calcium pyroantimonate (Ca2Sb2O7) [P2_1] by MACE-MPA-0 (machine-learned potential) → lowest zone-centre optic mode frequency (negative when imaginary) 58.95 cm⁻¹
Ti2Bi [I4/mmm], at p = 8 GPa by r²SCAN → cell volume per atom 18.9 Å3/atom
Mn4CoAl5 [P4/mmm], +0.5% isotropic strain within the (001) plane by r²SCAN → unit-cell edge length a 2.767 Å, lattice parameter c 17.02 Å, crystallographic density Dx 5.272 g cm⁻³, average nearest-neighbor distance 2.573 Å, shortest Mn–neighbor distance in the first coordination shell 2.620 Å, largest Mn–ligand distance in the first coordination shell 2.767 Å
Ta3Ni4 [I4/mmm], uniaxially strained by +1% along [100] by r²SCAN → lattice parameter c 19.37 Å, crystallographic density Dx 13.43 g cm⁻³, average nearest-neighbor distance 2.580 Å, shortest Ta–neighbor distance in the first coordination shell 2.579 Å, largest Ta–ligand distance in the first coordination shell 3.176 Å, strain averaged over the two transverse directions -0.381 %
SrPbF6 [R-3], on the lattice of BaPbF6 by r²SCAN → CBM effective mass 0.73 mₑ
Mn3Ir [I4/mmm] by PET-OMat-S (machine-learned potential) → bulk modulus B0 142 GPa
SrCaN4 [C2], at 8 GPa by r²SCAN → cell volume per atom 12.8 Å3/atom
NbWCN [P3m1], at p = 9 GPa by r²SCAN → relative volume variation -2.601 %
MgPb3S4 [C2/m], +1% isotropic strain within the (001) plane by PBEsol → harmonic average of the effective mass of holes over crystal directions 0.222 mₑ, strain energy Es 1.504 meV per atom, avg. in-plane stress (+ = tension) 1.053 GPa
Hf5Ga3 [P6_3/mcm], +1.6% isotropic strain within the (0001) plane by optB86b-vdW → mean density of states in a window of roughly ±0.4 eV centred on EF 0.823 states/eV per atom, strain energy Es 8.405 meV per atom, avg. in-plane stress (+ = tension) 4.402 GPa
C10Br8N2 [P2_1/c], at p = 2 GPa by r2SCAN+D3(BJ)-ATM (remark: doubtful) → harmonic average of the effective mass of holes over crystal directions 2.626 mₑ
ordered Mg0.8Zn0.2Te [R-3m] by N12 → formation energy per atom -0.51 eV atom⁻¹
Gd2HgPtAl8Ge4 [C2/m] by SevenNet-l3i5 (machine-learned potential) → cell volume per atom 20.4 Å3/atom
Mg2TiO4 [P4122] by HSE06 → formation energy per atom -3.07 eV atom⁻¹; vs experiment: Mg2TiO4 (Fd-3m): formation enthalpy = -2164 kJ/mol (298 K)
MgMn5Se6 [P-62m] by PET-OMat-S (machine-learned potential) → formation energy per atom -0.50 eV atom⁻¹
TaSi2 [C2/m] by SOGGA → cell volume per atom 15.7 Å3/atom; vs experiment: TaSi2 (P6422): volume = 14.47 Å³/atom (diffraction)
V2Mo5 [C2/m] by MACE-MPA-0 (machine-learned potential) → cell volume per atom 15.1 Å3/atom
Ti4IrRh3As4 [P-43m], cell parameters taken from Hf4IrRh3As4 by r²SCAN → CBM effective mass 0.69 mₑ
In6PBi2Sb3 [Cm], uniaxially strained by +1% along [001] by PET-MAD-S 1.6 (machine-learned potential) → cell volume per atom 34.4 Å3/atom
zirconium monotelluride (ZrTe) [P6_3mc] by HSE06 (remark: doubtful: the gap is so narrow that the bands may be crossed or inverted) → theoretical smallest direct gap 0.366 eV
MgSnH6 [R-3] by HSE06 (remark: doubtful: two programs disagree under PBEsol) → ν_VRH 0.046
GePTe3 [R-3] by MACE-MPA-0+D3(BJ) (machine-learned potential) → elastic tensor component C44 10.82 GPa, ν_VRH 0.307
KGaGeO4 [I-4] by r²SCAN → bulk modulus B0 48 GPa
Zr4IrZn3 [Pmmm] by LDA → mean density of states in a window of roughly ±0.2 eV centred on EF 0.634 states/eV per atom